r²SCAN+rVV10 run on Mg6SO3Se2 [P1], biaxially strained by +3% in the (100) plane, cell otherwise fixed finished: calculated band gap = 2.10 eV
HSEsol run on CrCuTe4 [P2/m], -3% biaxial strain in the (100) plane finished: calculated band gap = 0.00 eV
DFT-HSE06 run on Ba2SrIn [P4mm] finished: calculated band gap = 0.00 eV
DFT-HSE06 run on Sr3As2 [P-3m1], fixed Sr3P2 cell finished: calculated band gap = 0.99 eV
DFT-HSE06 run on Mg2Bi3As [C2] finished: calculated band gap = 0.61 eV
DD-r²SCANH run on Li2TlPBr6 [R-3] finished: calculated band gap = 3.59 eV
DFT-r2SCAN run on Hf3Si5C8 [P3m1], on the lattice of Ti3Si5C8 finished: calculated band gap = 0.82 eV
DFT (LDA) run on SrO2 [Cmcm] finished: calculated band gap = 2.32 eV
DSH run on GaAl2N3 [C222] finished: calculated band gap = 5.19 eV [experiment: GaAl2N3 (alloy, P63mc): band gap = 4.87 eV (film, optical transmittance and reflectance)]
TPSSh run on LaAuS2 [Pnnm] finished: calculated band gap = 2.29 eV
DFT (LDA) run on Cs2BiOF5 [I4mm] finished: calculated band gap = 1.80 eV
DFT-HSE06 run on MgY2Rh [P4/mmm] finished: calculated band gap = 0.00 eV
DFT-PBEsol run on AgF3 [R-3c], fixed CuF3 cell finished: calculated band gap = 0.00 eV
DFT-PBEsol run on ordered Sn0.25Si0.75 [P-3m1], under 3 GPa finished: calculated band gap = 0.00 eV
DFT-HSE06 run on Sr2PdPtH8 [C2/m] finished: calculated band gap = 2.41 eV
HISS+SOC run on ordered Mg0.5Hg0.5S [I-42d] finished: calculated band gap = 2.69 eV
GFN1-xTB (tight binding) run on h-BN [P63/mmc], sheared by +3% between the [1-100] and [0001] axes finished: calculated band gap = 3.97 eV [experiment: unstrained BN (hexagonal, P63/mmc): band gap = 6.4 eV (approximate)]
DFT-PBEsol run on BaCaGe4O10 [P1] finished: calculated band gap = 2.37 eV
DFT-PBEsol run on RbBa2TaO5 [Immm], biaxially strained by +1.6% in the (010) plane, cell otherwise fixed finished: calculated band gap = 3.25 eV
optB88-vdW run on ThSi2-type YSi2 [I41/amd], +1.5% biaxial strain in the (110) plane finished: calculated band gap = 0.00 eV [experiment: unstrained YSi2 (phase not stated): band gap = 0 eV (metallic, no gap)]
PBEsol+U run on CdCo3O4 [R-3m] (remark: not the ground state) finished: calculated band gap = 0.00 eV
DFT-HSE06 run on NiYSe [Amm2] finished: calculated band gap = 0.00 eV
PBE0 run on Rb4H4TeS3 [Cm] finished: calculated band gap = 2.89 eV
DFT-HSE06 run on RbK2InCl4 [P2/m], -1.5% equibiaxial strain in (001) finished: calculated band gap = 4.31 eV